Computed values

We ran PET-MAD-S 1.6 (machine-learned potential) on CuGaPCl (R3m, No. 160) (remark: without LO-TO splitting) and found that its highest-frequency Γ mode without LO–TO splitting is 398 cm⁻¹. When CuSbTe₂ (R-3m, No. 166) is calculated with PBEsol, the heat of formation is -0.01 eV/atom. When Ge4SSe3 (Pm) (-2% biaxial strain in the (001) plane) is calculated with PBE0, the computed E_g^dir is 1.982 eV. We ran r²SCAN+rVV10 on SnCd₃Se₂Te₂ (P4mm, No. 99) ((001)-plane biaxial strain: +3%) and found that its near-Fermi-level density of states (DOS, window half-width ≈ 0.2 eV) is 0.166 states/eV per atom. When ordered CrHf₀.₅Zr₀.₅N₂ (Cmmm, No. 65) ((001)-plane biaxial strain: -1.5%) is calculated with PBE, the volume is 10.5 A^3/atom. We ran PBE+U on Li2WCr3O8 (Cmc21) and found that its heat of formation is -2.35 eV/atom. In the lab, GeTe (R3m) shows a formation enthalpy of -33.5 kJ/mol, or -0.174 eV/atom. We ran LDA on GeTe (Ibam, No. 72) (remark: doubtful: it includes the strain energy of another functional's geometry) and found that its heat of formation is 0.12 eV/atom. We ran SCAN on HfCrCN (R3m, No. 160) (remark: doubtful: it includes the strain energy of another functional's geometry) and found that its heat of formation is -1.03 eV/atom. We ran GFN1-xTB (tight binding) on WMoS2Se2 (Cm) (-0.5% biaxial strain in the (100) plane) and found that its strain energy E_s is 0.547 meV/atom and its average in-plane stress (σ_xx + σ_yy)/2 (tensile > 0) is -0.979 GPa. We ran rev-vdW-DF2 on Ge2BiGaTe5 (P3m1) (P3m1 order with 30% unlike pairs) and found that its D_calc is 6.732 g/cm^3, its average nearest-neighbour interatomic distance is 2.923 Å, its lattice parameter along the a axis is 4.211 Å and its c lattice constant is 34.11 Å. When ordered ZnSn₀.₅Ge₀.₅O₃ (R3, No. 146) is calculated with PBE (remark: doubtful), the m_h* (harmonic average over directions) is 2.745 m_0. When zinc-blende Si₀.₅Ge₀.₅ (F-43m, No. 216) is calculated with HSE06, the computed E_g^dir is 2.511 eV. When In3P2Sb (alloy, F-43m) is measured, the highest zone-centre phonon is 295 cm⁻¹ (film, room-temperature Raman scattering). When In₃P₂Sb (I-4m2, No. 119) (fixed In₃As₂Sb cell) is calculated with PBEsol (remark: without LO-TO splitting), the highest-frequency Γ mode without LO–TO splitting is 275 cm⁻¹. We ran GW (G₀W₀@PBE) on ordered Sc₀.₅In₀.₅N (R-3m, No. 166) ([0001] axis strained uniaxially by -0.75%) and found that its computed band gap is 2.73 eV. When ZrN (Fm-3m) is measured, the formation enthalpy is -365.5 kJ/mol (B1). When rock-salt ZrN is calculated with LDA, the heat of formation is -2.19 eV/atom. When a sheet of GeSb2SeTe3 (-1% uniaxial strain along a shortest lattice vector) is calculated with LDA, the strain energy E_s is 0.697 meV/atom and the uniaxial stress (tension positive) is -1.043 N/m. When Y₃Sc₄N₇ (Cm, No. 8) is calculated with LAK (remark: doubtful: it includes the strain energy of another functional's geometry), the heat of formation is -1.96 eV/atom. We ran SevenNet-0 (machine-learned potential) on ordered CsSnBr₀.₅Cl₂.₅ (I4/mmm, No. 139) and found that its volume is 36.7 A^3/atom. We ran LDA on SnGe₃Si₈ (P3m1, No. 156) ([0001] axis strained uniaxially by +2%) and found that its computed band gap is 0.00 eV. We ran LAK on Ti3Sn (Cmcm) and found that its near-Fermi-level density of states (DOS, window half-width ≈ 0.2 eV) is 0.819 states/eV per atom. When NbRu₂Ir (Fm-3m, No. 225) is calculated with PBE, the near-Fermi-level density of states (DOS, window half-width ≈ 0.2 eV) is 2.057 states/eV per atom, the mean carrier speed at the Fermi energy is 2.309 10⁵ m/s, the directionally averaged bare plasma frequency is 5.931 eV and the ρ_0λ averaged over transport directions is 5.253 10⁻¹⁶ Ω m². When Hf₂MoN₃ (P-3m1, No. 164) (fixed Hf₂ZrN₃ cell) is calculated with PBE, the average nearest-neighbour interatomic distance is 2.261 Å and the mean distance between the molybdenum site and the 6 closest atoms is 2.278 Å. We ran PBE on BaSrCoNiO5 (Pmmm) (-1.5% biaxial strain in the (100) plane) and found that its near-Fermi-level density of states (DOS, window half-width ≈ 0.2 eV) is 0.765 states/eV per atom, its spin polarization near the Fermi level is -84.03 %, its maximum site-projected spin moment is 2.336 Bohr magnetons, its strain energy E_s is 3.652 meV/atom and its average in-plane stress (σ_xx + σ_yy)/2 (tensile > 0) is -3.041 GPa. We ran MACE-MPA-0+D3(BJ) (machine-learned potential) on ordered W₀.₇₅Mo₀.₂₅SeTe (Cm, No. 8) and found that its B_0 is 57 GPa. When VNbO₄ (Cmmm, No. 65) ([010] axis strained uniaxially by +3%) is calculated with PBE, the lattice parameter along the a axis is 6.632 Å, the b-axis lattice constant is 6.932 Å, the c lattice constant is 2.972 Å, the D_calc is 5.051 g/cm^3, the average nearest-neighbour interatomic distance is 1.998 Å and the distance from vanadium to the closest atom in its first coordination shell is 1.978 Å. When CuZr (Pm-3m) is calculated with PET-OMat-S (machine-learned potential), the E − E(Cm) is 25.26 meV/atom. We ran r2SCAN on GaAlNSb (P3m1) and found that its near-Fermi-level density of states (DOS, window half-width ≈ 0.2 eV) is 0.257 states/eV per atom. When AgIn₂N (P4/mmm, No. 123) is calculated with PBEsol, the Fermi-level density of states is 0.349 states/eV per atom, the elastic stiffness coefficient c11 is 70.41 GPa, the elastic stiffness coefficient c12 is 42.09 GPa, the elastic stiffness coefficient c13 is 33.23 GPa, the elastic stiffness coefficient c33 is 140.4 GPa and the elastic stiffness coefficient c44 is 0.92 GPa. When ordered MoS₀.₅Te₁.₅ (P3m1, No. 156) is calculated with rVV10, the volume is 24.4 A^3/atom. When CoGe₂ (Cmce, No. 64) is calculated with PBEsol, the near-Fermi-level density of states (DOS, window half-width ≈ 0.4 eV) is 0.411 states/eV per atom. When ordered MnSe₀.₅Te₀.₅ (P-6m2, No. 187) is calculated with SevenNet-l3i5 (machine-learned potential), the heat of formation is -0.24 eV/atom. When Mg₄CdCuO₆ (P2/m, No. 10) is calculated with mBJ, the computed band gap is 2.64 eV.